DFT results

Task: estimate the r²SCAN result for zinc diphosphide in R3m ((11-20)-plane biaxial strain: -1%).
Answer: volume 15.7 Å³ per atom
As measured, unstrained ZnP2 (P41212) has a volume of 19.99 Å³/atom (diffraction).

Task: estimate the GGA-PBEsol result for TiWCo5IrAl4 in Pmmm.
Answer: net moment 0.25 μB per atom

Task: estimate the HSE result for ScLiO2 in P63/mmc.
Answer: computed smallest direct gap 5.318 eV and hole mass (harmonic mean over directions) 1.111 m_e

Task: estimate the RPA@r²SCAN result for silicon-II.
Answer: energy relative to the P6/mmm structure -26.47 meV/atom

Q: What does r²SCAN give for Ti3CoPd2Ge3 in Amm2 ((001)-plane biaxial strain: -0.5%)?
A: The volume is 14.8 Å³ per atom.

Q: What does HSE give for 3R-ScCuO2 ((0001)-plane biaxial strain: +4.5%)?
A: The volume is 13.7 Å³ per atom.
Measurements on unstrained ScCuO2 (R-3m) find a volume of 12.75 Å³/atom (diffraction).

Q: What does r²SCAN give for Au2CdSiS3Te in Cm?
A: The hole mass (harmonic mean over directions) is 0.411 m_e.

Q: What does GGA-PBEsol give for CdH12TeO9 in R3 (at the lattice parameters of MgH12TeO9)?
A: The computed band gap is 4.13 eV.